Calculated properties

cubic Ba2FePbO6 in Fm-3m / HSE06 (remark: not the ground state) / magnetic moment: 0.40 μB/atom
LaFeCN in P4/nmm, at 20 GPa / GGA-PBEsol / volume: 10.9 Å³/atom
triclinic C5H6N2O5 in P-1 / PBEsol+D3 / calculated smallest direct gap: 2.724 eV
monoclinic In3B2Sb3P2 in C2/m / GGA-PBEsol / mean distance from the B site to its 6 nearest neighbours: 2.459 Å
orthorhombic Sc4In3Te in Cmmm, keeping the Sc4Bi3Te lattice / AM05 / density of states within about 0.2 eV of the Fermi level: 0.826 states/eV per atom
Rb2SnH5F in I4mm, +2.25% uniaxial strain along [100] / GGA-PBEsol / electron effective mass: 0.51 m_e
orthorhombic InAlTe2 in Pnma / GGA-PBEsol / density: 5.430 g/cm³ / mean distance to the nearest neighbour: 2.755 Å / lattice constant a: 8.220 Å / lattice constant b: 4.372 Å / lattice constant c: 13.51 Å / shortest distance from In to another atom: 3.151 Å
orthorhombic Ti2Fe7 in Fmmm / GGA-PBEsol / bulk modulus: 170 GPa
Ca3YNP2 in Immm, on the lattice of Ca3LaNP2 / r²SCAN / hole mass (harmonic mean over directions): 0.291 m_e
monoclinic Ca2RuPtO6 in C2/m / PET-OMat-S (machine-learned potential) (remark: without LO-TO splitting) / highest zone-center phonon: 602 cm-1
CsInCl3 in R-3 / HSE06 / calculated band gap: 2.17 eV [experiment: CsInCl3 (charge-ordered distorted double perovskite, I4/m): optical gap = 2.9 eV (300 K, optical absorbance in diamond anvil cell)]
tetragonal Ca2Ti2O5 in P4/mmm / GGA-PBEsol / elastic constant C33: 189.8 GPa / elastic constant C44: 47.86 GPa / Poisson's ratio (Hill average): 0.296 / longitudinal speed of sound in a polycrystal: 7.901 km/s / transverse speed of sound in a polycrystal: 4.251 km/s / elastic Debye temperature: 619.0 K
trigonal Zn6STe5 in P3m1 / PET-OMat-S (machine-learned potential) / volume: 28.0 Å³/atom
monoclinic MnCoPd2Ni2 in P2/m / HSE06 / magnetic moment: 1.52 μB/atom
trigonal InMnGaCl6 in P312, ferromagnetic (0001) sheets with alternating magnetization / r²SCAN / largest spin moment on one atom: 4.493 μB
monoclinic Sn4Se5S in C2/m / r2SCAN-L (remark: doubtful: it includes the strain energy of another functional's geometry) / formation energy: -0.36 eV/atom
orthorhombic Zr2AgAuHg4 in Amm2 / r²SCAN / density of states within about 0.2 eV of the Fermi level: 0.538 states/eV per atom
monoclinic C16H8Br8GaS4Se8 in C2/c, +0.5% [001] uniaxial strain / r2SCAN+D3(BJ) / volume: 18.8 Å³/atom [experiment: unstrained C16H8Br8GaS4Se8 (C2/c): volume = 19.03 Å³/atom (293 K, diffraction)]
tetragonal Li2CaGeSe4 in I-42m / HSE06 / formation energy: -1.21 eV/atom
orthorhombic Pb2CdS3 in Amm2 / HSE06 / calculated smallest direct gap: 1.410 eV
gahnite (ZnAl2O4), +3% shear deformation between [001] and [110] / HSE06 / mean distance to the nearest neighbour: 1.914 Å / shortest distance from Zn to its first shell of neighbours: 1.943 Å / longest distance from Zn to its first shell of neighbours: 1.965 Å
tetragonal ZrTiPd2 in P4/mmm, -1.5% equibiaxial strain in (001) / SevenNet-0 (machine-learned potential) / energy relative to the unstrained cell: 0.978 meV/atom / mean in-plane stress, positive in tension: -0.595 GPa
monoclinic Ag5Te2Se in C2/c, -1.2% equibiaxial strain in (001) / r²SCAN / energy relative to the unstrained cell: 1.599 meV/atom / mean in-plane stress, positive in tension: -0.795 GPa
cubic Ba2FePtO6 in Fm-3m, +1.6% equibiaxial strain in (110) / MS2 / density of states within about 0.2 eV of the Fermi level: 0.381 states/eV per atom / spin polarisation near the Fermi level: -72.83 % / largest spin moment on one atom: 3.940 μB
monoclinic Sr3Al2In4 in C2/m / HSE06 / volume: 29.2 Å³/atom
tetragonal BaHfSn2O6 in P4mm / GGA-PBEsol / calculated band gap: 2.50 eV
rhombohedral Ga4AlP5 in R3m / GGA-PBEsol / hole mass (harmonic mean over directions): 0.231 m_e
rhombohedral V3Cr4 in R-3 / r²SCAN / density of states within about 0.4 eV of the Fermi level: 0.872 states/eV per atom
cubic Cd3PbTe4 in Pm-3m / MS1 / volume: 29.2 Å³/atom
orthorhombic Hf3Pd4Si4 in Immm, keeping the Nb3Pd4Si4 lattice / HSE06 / calculated band gap: 0.00 eV
trigonal InSbSSe2 in P3m1, -1% [11-20] uniaxial strain / PET-OMAD-S+D3(BJ) (machine-learned potential) / volume: 23.4 Å³/atom
Ga3Al5PAs7 in R3m, at 3 GPa / GFN1-xTB (tight binding) / volume: 21.5 Å³/atom